Calculated properties

| crystal | space group | system | theory | remark | result | measured |
|---|---|---|---|---|---|---|
| NiCo | Fd-3m | - | DFT (LDA) | - | magnetic moment 1.11 μB per atom | NiCo (alloy, Fm-3m): saturation moment per atom = 1.235 μB (magnetic induction) |
| CdMgSTe | R3m | - | HSE06@PBE | - | calculated smallest direct gap 1.439 eV | - |
| GaSc3O6 | R3 | at 8 GPa | DFT (PBE) | doubtful | hole mass (harmonic mean over directions) 1.374 m_e | - |
| Ta2ZrNbSi8 | Amm2 | - | MACE-MPA-0 (machine-learned potential) | - | bulk modulus 172 GPa | - |